{"formula": "Sn₂O₂F₉", "sg": "No. 71", "xc": "PBE", "volume [Å³/atom]": 15.6}
{"formula": "Ce₄C₂Cl₅", "sg": "No. 71", "xc": "r2SCAN+rVV10", "volume [Å³/atom]": 23.5}
{"formula": "double perovskite Ca₂CoWO₆", "observed": "volume 11.67 Å³/atom (diffraction)", "xc": "r2SCAN+U", "volume [Å³/atom]": 11.7}
{"formula": "YbLu₂O₄", "sg": "No. 227", "xc": "r2SCAN", "volume [Å³/atom]": 14.9}
{"formula": "KAgS", "sg": "No. 129", "xc": "r2SCAN+rVV10", "volume [Å³/atom]": 23.0}
{"formula": "LiMgP", "sg": "No. 129", "xc": "r2SCANh", "volume [Å³/atom]": 18.3}
{"formula": "Cs₂Au₅", "sg": "No. 194", "xc": "r2SCAN", "volume [Å³/atom]": 29.1}
{"formula": "Li₃NiF₅", "sg": "No. 8", "xc": "r2SCAN+U", "volume [Å³/atom]": 9.5}
{"formula": "Zn4Sn3ON6", "sg": "I-4m2", "xc": "r2SCAN", "volume [Å³/atom]": 13.2}
{"formula": "MgMnS₂", "sg": "No. 17", "xc": "r2SCAN", "volume [Å³/atom]": 17.5}
{"formula": "Rb₂CrVCl₆", "sg": "No. 12", "xc": "r2SCAN+U+rVV10", "volume [Å³/atom]": 25.5}
{"formula": "K2NaIrF6", "sg": "Fm-3m", "xc": "r2SCAN", "volume [Å³/atom]": 14.7}
{"formula": "ThMnCN", "sg": "Pnma", "xc": "r2SCAN+rVV10", "volume [Å³/atom]": 13.2}
{"formula": "Mn₂SnVO₆", "sg": "No. 1", "xc": "r2SCAN+U", "volume [Å³/atom]": 11.4}
{"formula": "Mn₆CuZnC₂", "sg": "No. 225", "xc": "r2SCAN", "volume [Å³/atom]": 12.4}
{"formula": "Ni₄Al₃Si", "sg": "No. 146", "xc": "PBE", "volume [Å³/atom]": 12.1}
{"formula": "CsH", "sg": "No. 72", "observed": "CsH (Fm-3m): volume 32.40 Å³/atom (diffraction)", "xc": "r2SCAN", "volume [Å³/atom]": 41.0}
{"formula": "Cs₂NiXeF₆", "sg": "No. 139", "case": "non-spin-polarized", "xc": "r2SCAN", "volume [Å³/atom]": 22.2}
{"formula": "CsFeF₅", "sg": "No. 71", "xc": "r2SCAN+U", "volume [Å³/atom]": 16.7}
{"formula": "Mn2Co5Sb", "sg": "P4/mmm", "xc": "r2SCAN", "volume [Å³/atom]": 12.6}
{"formula": "Cu2Al2CrSe5", "sg": "C2", "xc": "r2SCAN+rVV10", "volume [Å³/atom]": 21.7}
{"formula": "RbCu₂O₂", "sg": "No. 63", "xc": "r2SCAN", "volume [Å³/atom]": 15.3}
{"formula": "(SF₂)(SO₂F₂)", "sg": "No. 35", "xc": "r2SCAN+D4", "volume [Å³/atom]": 15.9}
{"formula": "LiVO₃", "sg": "No. 161", "xc": "PBE", "volume [Å³/atom]": 9.8}
{"formula": "PdCl2", "sg": "R-3", "observed": "PdCl2 (Pnnm): volume 23.33 Å³/atom (diffraction)", "xc": "PBE", "volume [Å³/atom]": 30.1}
{"formula": "Hg₂Cl", "sg": "No. 166", "xc": "r2SCAN+D3", "volume [Å³/atom]": 26.2}
{"formula": "VO", "sg": "P2/c", "observed": "VO (Fm-3m): volume 8.74 Å³/atom (diffraction)", "xc": "r2SCAN+U", "volume [Å³/atom]": 10.0}
{"formula": "AgNS₂O₄F₂", "sg": "No. 5", "xc": "r2SCAN", "volume [Å³/atom]": 14.6}
{"formula": "Ce₂Rh₃Si₅", "sg": "No. 72", "xc": "r2SCAN", "volume [Å³/atom]": 16.9}
{"formula": "NaPF6", "sg": "Cmc21", "observed": "NaPF6 (Fm-3m): volume 13.79 Å³/atom (diffraction)", "xc": "r2SCAN", "volume [Å³/atom]": 12.3}
{"formula": "Mn₃CoNi₃Sn", "sg": "No. 25", "xc": "PBE", "volume [Å³/atom]": 13.1}
{"formula": "GaSe₃S₃Cl₃", "sg": "No. 12", "xc": "r2SCAN+D4", "volume [Å³/atom]": 29.8}